DFT results

DFT (r2SCAN) gives monoclinic CrV₂NbN₄ (C2/m, #12) a total magnetic moment per atom of 0.66 μB/atom.
DFT (PBEsol) predicts that tetragonal MnIr₄Ge₆ (I4̄2m, #121) (remark: not the ground state) has a total magnetic moment per atom of 0.42 μB/atom.
B3LYP gives cubic Zn₆MnO₈ (Fm3̄m, #225) a total magnetic moment per atom of 0.20 μB/atom.
hybrid DFT (HSE06) gives trigonal manganese diselenide (P3̄m1, #164) (spins 120° spiral) a total magnetic moment per atom of 0.00 μB/atom. Measurements on MnSe2 (P-3m1) find a saturation moment per atom of 1.3 μB (monolayer, film, approximate, MBE-grown on GaSe-seeded GaAs).
DFT (r2SCAN) predicts that tetragonal Ta₂Co₁₂AlGa (I4/mmm, #139) has a total magnetic moment per atom of 0.72 μB/atom.
DFT (LDA) gives orthorhombic UCo₂Si₂ (Fmmm, #69) (+3% biaxial strain in the (001) plane) a total magnetic moment per atom of 0.23 μB/atom.
DFT (PBEsol) predicts that HfZr2CrC4 (P1) (P1 order) has a total magnetic moment per atom of 0.17 μB/atom.
vdW-DF-cx predicts that tetragonal NpIr₂Si₂ (P4/nmm, #129) (remark: not the ground state) has a total magnetic moment per atom of 0.68 μB/atom.
MS1 gives monoclinic Ni₃Cu₂Co₂ (C2/m, #12) a total magnetic moment per atom of 0.81 μB/atom.
PBEsol+D3(BJ) predicts that tetragonal UAsSb (P4/nmm, #129) has a total magnetic moment per atom of 0.00 μB/atom.
hybrid DFT (HSE06) gives tetragonal Cd₄MnSe₄Te (I4̄, #82) a total magnetic moment per atom of 0.50 μB/atom.
DFT (LDA) gives cubic trimanganese silicide (Pm3̄m, #221) a total magnetic moment per atom of 1.09 μB/atom.
DFT (PBEsol) gives orthorhombic LaMnCuP₂ (F222, #22) a total magnetic moment per atom of 0.34 μB/atom.
DFT (PBEsol) gives monoclinic Sr₂Fe₂BiAsN (Cm, #8) a total magnetic moment per atom of 0.01 μB/atom.
DFT (r2SCAN) gives monoclinic Mn₂FePtNi₈ (Cm, #8) (+1.6% biaxial strain in the (100) plane) a total magnetic moment per atom of 1.37 μB/atom.
rev-vdW-DF2 gives monoclinic vanadium(III) chloride (C2/c, #15) (at 2 GPa) a total magnetic moment per atom of 0.50 μB/atom.
DFT (r2SCAN) gives MnOsSi2 (P21) a total magnetic moment per atom of 0.75 μB/atom.
DFT (PBEsol) gives tetragonal CuFeBi (P4/nmm, #129) a total magnetic moment per atom of 0.80 μB/atom.
r²SCAN+rVV10 predicts that tetragonal Ni₅LiP (P4/mmm, #123) (+4.5% uniaxial strain along [110], other dimensions held) has a total magnetic moment per atom of 0.17 μB/atom.
DFT (PBEsol) gives tetragonal MgFePd₆ (P4/mmm, #123) (+1% biaxial strain in the (001) plane) a total magnetic moment per atom of 0.51 μB/atom.
DFT (PBEsol) predicts that monoclinic MnCo₂Pt₈ (C2/m, #12) has a total magnetic moment per atom of 0.84 μB/atom.
DFT (r2SCAN) predicts that rhombohedral Fe₂Co₂Si (R3̄m, #166) has a total magnetic moment per atom of 1.64 μB/atom.
DFT (r2SCAN) predicts that rhombohedral ScTi₂AlO₆ (R3, #146) (on the lattice of ScTi2VO6) has a total magnetic moment per atom of 0.20 μB/atom.
DFT (r2SCAN) predicts that Rh2MnIn (P4/mmm) (spins up-up-down) has a total magnetic moment per atom of 0.40 μB/atom.
DFT (PBEsol) gives cubic Pu₄SeS₃ (Pm3̄m, #221) a total magnetic moment per atom of 2.78 μB/atom.
DFT (r2SCAN) predicts that orthorhombic Co₃PdPt₂ (Amm2, #38) (spins ferromagnetic) has a total magnetic moment per atom of 1.19 μB/atom.
DFT (LDA) predicts that CrCu5 (C2/m) has a total magnetic moment per atom of 0.00 μB/atom.
LDA+SOC gives rhombohedral PtCo (R3̄m, #166) (on the lattice of PtRu) a total magnetic moment per atom of 1.04 μB/atom. Experiment gives unstrained PtCo (P4/mmm) a net moment of 1.2 μB/atom.
r²SCAN+SOC gives cubic MgTaCo₂ (Fm3̄m, #225) a total magnetic moment per atom of 0.26 μB/atom.
hybrid DFT (HSE06) gives cubic Rb₂AgRuF₆ (Fm3̄m, #225) a total magnetic moment per atom of 0.10 μB/atom.
DFT (r2SCAN) predicts that rhombohedral Co₄Ag₃ (R3̄m, #166) (+1.5% uniaxial strain along [11-20], other dimensions held) has a total magnetic moment per atom of 1.06 μB/atom.
DFT (r2SCAN) gives tetragonal FePt₃Mg₂ (P4/mmm, #123) a total magnetic moment per atom of 0.65 μB/atom.